Formula	Symmetry	Case	Functional	Remark	Result	experiment
AlGaAg2O4	P-6m2	-	PBE	-	lattice parameter a 2.976 angstrom; c 24.93 angstrom; density ρ 6.535 g/cm³; average nearest-neighbor distance 2.019 angstrom	-
LiC	Immm	-1.5% isotropic strain within the (100) plane	PBE	without LO-TO splitting	ω_max(Γ) 1895 cm-1	unstrained LiC (Immm): highest zone-centre phonon 1872 cm⁻¹ (powder, Raman at room temperature)
CuNiCo	P3m1	-	EAM (force field)	-	volume per atom 11.3 Å^3/atom	-
AlCuMo3Nb3	R3	-	MACE-MPA-0 (machine-learned potential)	-	elastic stiffness constant C44 112.4 GPa	-
BiSbSeTe2	C2/m	-	HSE06	doubtful: the step to a band edge, which was taken from another method's bands, may not hold here	theoretical bandgap 0.15 eV	-
Zn4GeSiO8	I-4	-	MACE-MPA-0+D3(BJ) (machine-learned potential)	-	bulk modulus K 125 GPa	-
bct Sn	I4/mmm	-	PBE+D3	-	average DOS within approximately ±0.2 eV of the Fermi level 0.523 states/eV per atom; mean Fermi velocity ⟨v_F⟩ 15.31 10⁵ m/s; Voigt–Reuss–Hill shear modulus 7.00 GPa; VRH-averaged elastic modulus E 20.00 GPa; elastic stiffness constant C11 59.44 GPa; elastic stiffness constant C12 41.83 GPa	Sn (I41/amd): shear modulus 19 GPa (single crystal), Young's modulus 49.9 GPa (cast)
CdZn3S2Se2	R3m	+2.4% biaxial strain in the (11-20) plane	r²SCAN+D3(BJ)	-	volume per atom 22.8 Å^3/atom	-
SnWSe4	P-6m2	-2.4% isotropic strain within the (0001) plane	LAK	-	theoretical bandgap 0.00 eV	-
ScInAlN3	P3m1	+1% biaxial strain in the (0001) plane	PBEsol	-	strain energy 3.065 meV per atom; avg. in-plane stress (+ = tension) 4.744 GPa	-
antiperovskite InSc3C	-	-	SCAN	-	theoretical bandgap 0.00 eV	-
Cd2BaP2	P-3m1	(11-20)-plane biaxial strain: +1%, cell clamped out of plane	PBE	doubtful	static k value 25.2	-
Pt2CuAl	P4/mmm	-1% biaxial strain in the (100) plane	EAM (force field)	-	volume per atom 13.9 Å^3/atom	-
Ga5AlP6	Cm	-	HSE06@PBE	-	theoretical bandgap 2.33 eV	-
Sn3CaBa2O9	Cmmm	-	r2SCAN	-	conduction-band effective mass 0.22 m0	-
Al2Cd2InScO8	Pm	under 3 GPa pressure	PET-OMat-S (machine-learned potential)	-	volume per atom 12.2 Å^3/atom	-
MoZrSiN	R3m	-	PBE	-	ΔH_f -0.58 eV atom⁻¹	-
SnGeO2	P4/nmm	(001)-plane biaxial strain: +1.6%, cell clamped out of plane	rev-vdW-DF2	-	strain energy 4.338 meV per atom; avg. in-plane stress (+ = tension) 2.929 GPa	-
LaY2LuO6	P3m1	-	WC	doubtful: it includes the strain energy of another functional's geometry	ΔH_f -3.53 eV atom⁻¹	-
Ca2SeSO6	Pmn21	+2.4% isotropic strain within the (001) plane	MS2	-	theoretical lowest direct band-gap energy E_dir 4.813 eV	-
TaZrC2	Imma	-	PBE	-	theoretical bandgap 0.00 eV	-
HgSe	Fm-3m	on the lattice of PbSe	PBEsol	-	average DOS within approximately ±0.2 eV of the Fermi level 0.689 states/eV per atom; mean Fermi velocity ⟨v_F⟩ 5.080 10⁵ m/s; elastic stiffness constant C11 9.77 GPa; elastic stiffness constant C12 21.09 GPa; elastic stiffness constant C44 16.90 GPa	-
BiPtLa	F-43m	using the LuPtBi cell parameters	PET-OMat-S (machine-learned potential)	-	wavenumber of the lowest-lying optical phonon at the Brillouin zone centre (negative if imaginary) 119.2 cm-1	-
SnHgAgMg	F-43m	-	PBE	-	average DOS within approximately ±0.2 eV of the Fermi level 0.487 states/eV per atom; mean Fermi velocity ⟨v_F⟩ 10.30 10⁵ m/s	-
Mg2CaN2	P-3m1	-	PET-OMat-S (machine-learned potential)	-	bulk modulus K 100 GPa	-
cubic perovskite TiSrO3	-	-	PET-OMat-S (machine-learned potential)	-	wavenumber of the lowest-lying optical phonon at the Brillouin zone centre (negative if imaginary) -130.2 cm-1	-
InTlI2	P4/mmm	-	LDA	-	wavenumber of the lowest-lying optical phonon at the Brillouin zone centre (negative if imaginary) 28.31 cm-1	-
Sc2InAlO6	P-6m2	-	HSE06	-	theoretical bandgap 4.04 eV	-
SnNi3	Fm-3m	-	LDA	-	average DOS within approximately ±0.2 eV of the Fermi level 0.718 states/eV per atom; mean Fermi velocity ⟨v_F⟩ 4.611 10⁵ m/s	-
BiFeCl	Pmn21	-	PBE	-	average DOS within approximately ±0.2 eV of the Fermi level 0.748 states/eV per atom; DOS spin polarization near E_F -37.16 %; maximum site-projected spin moment 2.563 Bohr magnetons	-
spinel CdCr2O4	Fd-3m	-	LDA	-	total magnetic moment per atom 0.86 μB/atom	-
ReWS3Se	-	freestanding sheet, uniaxially strained in-plane by +1.5%, normal to a shortest lattice vector	PBE	-	in-plane transverse strain -0.408 %	-